First-principles data

Task: estimate the PBEsol result for HfAuAl (Amm2) (remark: doubtful: it relaxed to a cell whose proportions differ from the given one's by over 8%).
Answer: density of states within about 0.4 eV of the Fermi level 0.533 states/eV per atom and highest zone-centre vibration of the computed cell 346.7 cm⁻¹

Q: What does optB86b-vdW give for RhNiAl2 (P4/mmm)?
A: The density of states within about 0.2 eV of the Fermi level is 0.426 states/eV per atom, the mean Fermi velocity is 4.756 10⁵ m/s, the Drude plasma energy (mean over directions) is 5.235 eV, the Drude plasma energy (in the basal plane) is 5.283 eV, the Drude plasma energy (along c) is 5.137 eV and the resistivity times mean free path, ρλ (mean over directions) is 11.39 10⁻¹⁶ Ω m².

Task: estimate the PBEsol+DMFT result for InPdF3 (Pm-3m).
Answer: largest lasting moment of a d shell in the paramagnet 1.822 μB and largest instantaneous moment of a d shell 1.867 μB

Q: What does BLYP+D3 give for Mg2CdZnS4 (Cm)?
A: The volume is 23.0 Å³/atom.

Q: What does PBEsol give for SnSiGe2 (P3m1) (remark: without LO-TO splitting)?
A: The highest zone-center phonon frequency is 385 cm-1.

Task: estimate the r2SCAN result for CdSc3Ag2 (P4/mmm).
Answer: density 6.232 g/cm³, mean distance to the nearest neighbour 2.966 Å, lattice constant a 3.427 Å, lattice constant c 10.50 Å and mean distance from the Cd site to its 14 nearest neighbours 3.225 Å

Task: estimate the SevenNet-0 (machine-learned potential) result for ordered Ga0.4Al0.6As (Cm).
Answer: formation energy -0.44 eV/atom

Task: estimate the evGW0@r2SCAN result for Mg3VO4 (P2/c) (-3.6% biaxial strain in the (100) plane, other dimensions held).
Answer: calculated smallest direct gap 3.921 eV

Task: estimate the r2SCAN result for ordered Ga0.5Al0.5P (P-4m2) (+2.25% shear strain between [100] and [001]).
Answer: energy relative to the unstrained cell 2.229 meV/atom and shear stress 1.570 GPa

Q: What does HISS give for Ti6PdPt (Pm-3) (remark: without LO-TO splitting)?
A: The highest zone-center phonon frequency is 301 cm-1.

Task: estimate the PBEsol result for Ga (Cmcm) (at 3 GPa).
Answer: density of states within about 0.2 eV of the Fermi level 0.354 states/eV per atom and mean Fermi velocity 14.95 10⁵ m/s

Task: estimate the PBEsol result for Cs3RbBr4 (Cmmm) (+1% uniaxial strain along [001]) (remark: without LO-TO splitting).
Answer: highest zone-center phonon frequency 87 cm-1

Task: estimate the rigid-ion Morse (force field) result for LiNbO3-type MgSiO3.
Answer: volume 8.9 Å³/atom
In the lab, MgSiO3 (Pbca) shows a volume of 10.43 Å³/atom (diffraction).

Task: estimate the HSE06 result for Ga4AlSb5 (Imm2).
Answer: volume 29.0 Å³/atom

Q: What does PBEsol give for Rb2Sb2STeSe2 (P1)?
A: The shear modulus (Hill average) is 5.64 GPa, the Young's modulus (Hill average) is 14.79 GPa, the highest zone-centre vibration of the computed cell is 318.9 cm⁻¹, the Poisson's ratio (Hill average) is 0.312, the longitudinal speed of sound in a polycrystal is 2.221 km/s and the transverse speed of sound in a polycrystal is 1.161 km/s.

Task: estimate the LDA result for Sr2Rh (Fm-3m).
Answer: volume 28.5 Å³/atom

Q: What does HSE06 give for Pb4Se2TeS (Cm)?
A: The density is 7.956 g/cm³, the mean distance to the nearest neighbour is 3.027 Å, the lattice constant a is 14.57 Å, the lattice constant b is 4.387 Å, the lattice constant c is 7.599 Å and the β of the conventional cell is 99.84 °.

Q: What does optB88-vdW give for TiRuCN (P-3m1)?
A: The density of states within about 0.2 eV of the Fermi level is 0.673 states/eV per atom.

Q: What does r2SCAN-L give for Na2AlGaS4 (I-42m) (remark: doubtful)?
A: The hole mass (harmonic mean over directions) is 0.838 m_e.

Q: What does LAK give for Pt2InSn (P4/mmm) (on the lattice of Rh2InSn)?
A: The density of states within about 0.2 eV of the Fermi level is 0.293 states/eV per atom and the mean Fermi velocity is 9.548 10⁵ m/s.

Q: What does HSE06 give for PtPdCu6 (P4/mmm)?
A: The volume is 12.8 Å³/atom.

Task: estimate the mBEEF result for CeCuOTe (P4/nmm).
Answer: formation energy -2.03 eV/atom

Task: estimate the optB86b-vdW result for In2SSe2 (I4_1md).
Answer: mean electron effective mass 0.21 m_e

Task: estimate the evGW@r2SCAN result for CsRb2TaSe4 (I-42m).
Answer: calculated band gap 4.45 eV

Task: estimate the r2SCAN+D3(BJ) result for BaSrCa2O8 (C2/m).
Answer: volume 14.1 Å³/atom

Q: What does PBEsol give for YCrF6 (R-3) (-3% biaxial strain in the (0001) plane)?
A: The largest spin moment on one atom is 2.492 μB, the energy relative to the unstrained cell is 0.472 meV/atom and the mean in-plane stress, positive in tension is -0.208 GPa.

Q: What does WC give for Cu3Sn (P63/mmc) (+2% biaxial strain in the (0001) plane)?
A: The density of states within about 0.2 eV of the Fermi level is 0.287 states/eV per atom.

Q: What does HSE06+BSE give for MgCN2 (R-3m) (-1% biaxial strain in the (11-20) plane)?
A: The binding energy of the lowest direct exciton is 1.415 eV and the refractive index at 589 nm with excitons is 1.929.

Q: What does PBEsol give for ordered W0.375Mo0.625 (Fmmm)?
A: The phonon-limited resistivity at 300 K is 5.4 μΩ cm.

Task: estimate the HSEsol result for ZrMg2Ga (I4/mmm).
Answer: elastic constant C44 27.72 GPa

Q: What does r2SCAN give for YBS3 (C2/m)?
A: The lowest optical phonon at the zone centre (negative if imaginary) is 104.2 cm⁻¹.

Task: estimate the PET-OMat-S (machine-learned potential) result for Pt3Cd (P-6m2).
Answer: formation energy -0.08 eV/atom